{"formula": "TbB4", "sg": "P4/mbm", "xc": "BLYP", "bulk modulus K [GPa]": 170, "lab value": "bulk modulus 176.1 GPa (powder, 295 K, diamond-cell XRD to 10 GPa)"}
{"formula": "cubic Mg2Si", "sg": "Fm-3m, cubic", "xc": "HSEsol", "bulk modulus K [GPa]": 59, "lab value": "bulk modulus 57 GPa"}
{"formula": "cubic TiFe", "sg": "Pm-3m, cubic", "xc": "revPBE+D3", "bulk modulus K [GPa]": 213}
{"formula": "YAB (YAl3(BO3)4)", "xc": "RPBE", "bulk modulus K [GPa]": 173}